Calculated properties

Formula; Space group; System; Theory; Remark; Result; measured
CaMg2S3; P-3m1, trigonal; -; r²SCAN; -; mean electron effective mass 0.49 m_e; -
wurtzite BP; -; -; HSE06; -; computed band gap 1.7 eV; BP (adamantine, F-43m): band gap = 2.0 eV (300 K)
YVO4; I41/amd, tetragonal; -; HSE06; -; computed band gap 4.5 eV; band gap = 3.8 eV (zircon, single crystal, optical absorption and reflectance)
SrAl2Si2O8; P-3, trigonal; -; HSE06+BSE; -; "binding energy of the lowest direct exciton 1.008 eV; energy of the lowest bright exciton 5.829 eV; refractive index at 589 nm with excitons 1.661"; SrAl2Si2O8 (phase not stated): refractive index = 1.582 (at 589 nm, middle principal value)
SrSn2TeS2; C2, monoclinic; -; HSE06; -; computed band gap 0.8 eV; -
Zr3TiO; Pm-3m, cubic; -; r²SCAN+D3(BJ); -; volume 18 Å³/atom; -
AlSiCN; P3m1, trigonal; at 2 GPa; G0W0+BSE; -; refractive index at 589 nm with excitons 2.468; -
Pd4SiGe; Imma, orthorhombic; -; r²SCAN; -; formation energy -0.5 eV/atom; -
AgCuNiSnTe4; I-4, tetragonal; -; PBEsol; without LO-TO splitting; highest zone-center phonon frequency 231 cm-1; -
BaCdOSe; P63mc, hexagonal; +0.75% biaxial strain in the (0001) plane; LDA; without LO-TO splitting; highest zone-center phonon frequency 517 cm-1; -
Li4CaN2; I41/amd, tetragonal; -; PBEsol; -; bulk modulus 62 GPa; -
Sb2OSTe; C2/m; -; r²SCAN+D3(BJ)-ATM; -; volume 25 Å³/atom; -
SrMgS4; I222; -; MACE-MPA-0 (machine-learned potential); -; bulk modulus 48 GPa; -
NbRuCu; P63/mmc, hexagonal; -; HSE06; without LO-TO splitting; highest zone-center phonon frequency 265 cm-1; -
HfAs; P4/nmm, tetragonal; -; PBEsol; -; volume 19 Å³/atom; -
NaBaAgSnS4; I-4, tetragonal; -; PBEsol+SOC; doubtful: it includes the strain energy of another functional's geometry; formation energy -1.0 eV/atom; -
Ca3MgRh4N4; I-42m, tetragonal; -; MS-B86bl; -; formation energy -0.4 eV/atom; -
SrTeO4; P2/c; -; PET-MAD-S 1.6+D3(BJ) (machine-learned potential); -; lowest optical phonon at the zone centre (negative if imaginary) -53.20 cm⁻¹; -
Be2F3I; Cm, monoclinic; -; HSE06+D3; -; "density 2.773 g/cm³; mean distance to the nearest neighbour 1.700 Å; lattice constant a 11.65 Å; lattice constant b 4.628 Å; lattice constant c 4.770 Å; β of the conventional cell 109.9 °"; -
stannite-type Cu2CdGeTe4; -; -1.6% uniaxial strain along [001]; PBEsol; -; lowest optical phonon at the zone centre (negative if imaginary) 40.25 cm⁻¹; -
γ-CuI; F-43m, cubic; at 2 GPa; PET-OMAD-S (machine-learned potential); -; "longitudinal speed of sound in a polycrystal 3.529 km/s; transverse speed of sound in a polycrystal 1.517 km/s; elastic Debye temperature 173.5 K"; CuI (zincblende, F-43m) at ambient pressure: longitudinal speed of sound = 2.797 km/s (single crystal, 300 K, Hill average of single-crystal constants, ultrasonic pulse), Debye temperature = 181 K
Cs2NaInI4; P2/m, monoclinic; +3% biaxial strain in the (001) plane; PBEsol; -; "energy relative to the unstrained cell 3.207 meV/atom; mean in-plane stress, positive in tension 0.371 GPa"; -
Zr4CN; I-4m2, tetragonal; -; HSE06; doubtful: it includes the strain energy of another functional's geometry; formation energy -1.0 eV/atom; -
ScBrI2; C2/m, monoclinic; at 3 GPa; HSE06+D3; without LO-TO splitting; highest zone-center phonon frequency 283 cm-1; -
Ta2MnFeRu4; I4/mmm, tetragonal; -; LDA; -; net magnetic moment 0.9 μB/atom; -
AgCd2GaSe4; Pmn21, orthorhombic; on the lattice of AgCd2GaS4; HSE06; -; computed band gap 1.9 eV; unstrained AgCd2GaSe4 (Pmn21): band gap = 1.7 eV (293 K, optical absorption edge)
Mg2Y2Au2AgZn; P-4m2; -; r²SCAN; -; volume 20 Å³/atom; -
InGa3Te2S2; P3m1, trigonal; -; r²SCAN; -; computed smallest direct gap 0.306 eV; -
TaNbMo; I4/mmm, tetragonal; -; r²SCAN; -; "density of states within about 0.4 eV of the Fermi level 0.912 states/eV per atom; highest zone-centre vibration of the computed cell 243.4 cm⁻¹; energy of mixing from TaMo2 and TaNb2 in the P4/mmm structure 14.92 meV/atom"; -
K2AgIrH6; P-3m1, trigonal; -; PBEsol; -; mean electron effective mass 0.67 m_e; -
ZrVS3Se; P3m1, trigonal; -; r²SCAN+rVV10; -; formation energy -1.4 eV/atom; -
YLuRu4Ge2Si2; Amm2, orthorhombic; -; rev-vdW-DF2; -; formation energy -0.7 eV/atom; -